DFT results

According to HSEsol, tetragonal TiBaO3 [P4mm, tetragonal] has a calculated smallest direct gap of 3.758 eV. Measurements on TiBaO3 (P4mm) find a smallest direct gap of 3.13 eV (tetragonal, single crystal, 298 K, from k^2 extrapolation, optical absorption edge).
According to PBE, gamma′-PdFe3N has a magnetic moment of 1.6 μB per atom.
According to MACE-MPA-0 (machine-learned potential), PbPdO2 [Imma] has a formation energy of -0.9 eV per atom.
At the rev-vdW-DF2 level, PbSnCS [R3m] shows a volume of 24 Å³ per atom.
At the PBEsol level, WMnBaSiO6 [F-43m, cubic] shows a magnetic moment of 0.4 μB per atom.
According to PBE, YbNaSe2 [R-3m, rhombohedral] (-1% uniaxial strain parallel to [1-100]) (remark: 4f levels left out) has an energy relative to the unstrained cell of 0.670 meV/atom and a uniaxial stress, positive in tension of -0.796 GPa.
According to r2SCAN, Ge2InGaTe5 [P3m1, trigonal] (at 2 gigapascals) has a calculated band gap of 0.0 eV.
At the PBEsol level, perovskite-type Rh3GdB (shear strain of +3% between the [110] and [001] directions) shows a mean distance to the nearest neighbour of 2.248 Å, a shortest distance from Rh to its first shell of neighbours of 2.082 Å and a longest distance from Rh to its first shell of neighbours of 2.082 Å.
According to PBE, AlGaCO [P63mc, hexagonal] has a hole mass (harmonic mean over directions) of 0.510 m_e.
At the CHGNet 0.3.0 (machine-learned potential) level, TaNbO5 [Pm] (+1% biaxial strain in the (010) plane) shows a volume of 15 Å³ per atom.
According to r2SCAN, CuAl2-type RhZr2 has a lattice constant a of 6.493 Å, a lattice constant c of 5.657 Å, a density of 7.947 g/cm³ and a mean distance to the nearest neighbour of 2.802 Å. Measurements on it find a = 6.494, c = 5.606 Å (CuAl2 type).
At the rev-vdW-DF2 level, NbWS4 [P-6m2] (+0.8% biaxial strain in the (0001) plane) shows a lattice constant a of 3.269 Å, a lattice constant c of 12.20 Å, a density of 5.953 g/cm³, a mean distance to the nearest neighbour of 2.451 Å, a shortest distance from W to its first shell of neighbours of 2.437 Å and a longest distance from W to its first shell of neighbours of 2.437 Å.
At the PBE level, NbTa2HfN4 [P-6m2, hexagonal] (P-6m2 atomic arrangement with 40% mixed pairs) shows a density of states within about 0.4 eV of the Fermi level of 0.236 states/eV per atom and an energy relative to the P3m1 order with 20% unlike pairs of -6.456 meV/atom.
At the PBEsol level, rock-salt NbC shows a volume of 11 Å³ per atom. Experimentally, it has a volume of 11.16 Å³/atom (diffraction).
According to WC, LiCaSb [P4/nmm] (+2% biaxial strain in the (001) plane) (remark: without LO-TO splitting) has a highest zone-center phonon of 391 cm⁻¹.
According to LDA, ordered CdS0.625Se0.375 [Pm, monoclinic] (-0.5% uniaxial strain parallel to [001]) has a lattice constant a of 6.774 Å, a lattice constant b of 4.158 Å, a lattice constant c of 14.31 Å, a density of 5.340 g/cm³, a mean distance to the nearest neighbour of 2.517 Å and a shortest distance from Se to its first shell of neighbours of 2.585 Å.
At the optB86b-vdW level, ordered In0.5Ga0.5Sb [Cm, monoclinic] shows a density of states within about 0.2 eV of the Fermi level of 0.403 states/eV per atom and a mean Fermi velocity of 8.946 10⁵ m/s.
At the PBEsol level, Ga3In2YSc3Sb9 [P31m, trigonal] shows a volume of 25 Å³ per atom.
At the rVV10 level, AlRh4Zr2Sb [R-3m, rhombohedral] shows a volume of 17 Å³ per atom.
According to PBE, Be3BaO4 [P-62c, hexagonal] has a volume of 11 Å³ per atom.
According to PBEsol, calcite-type InBO3 (-1.5% (0001) biaxial strain) has a calculated band gap of 2.9 eV. When unstrained InBO3 (calcite type, R-3c) is measured, the band gap is 5.3 eV (powder).
According to vdW-DF-cx, ScVF6 [P-31m] has a magnetic moment of 0.2 μB per atom.
According to PBE, GdScO3 [Pnma] (+1.5% uniaxial strain along [100]) has a hole mass (harmonic mean over directions) of 1.016 m_e, a largest spin moment on one atom of 6.776 μB, an energy relative to the unstrained cell of 1.923 meV/atom and a uniaxial stress, positive in tension of 3.425 GPa.
According to PET-MAD-S 1.6 (machine-learned potential), Cs4SeS4 [P-43m, cubic] has a bulk modulus of 15 GPa.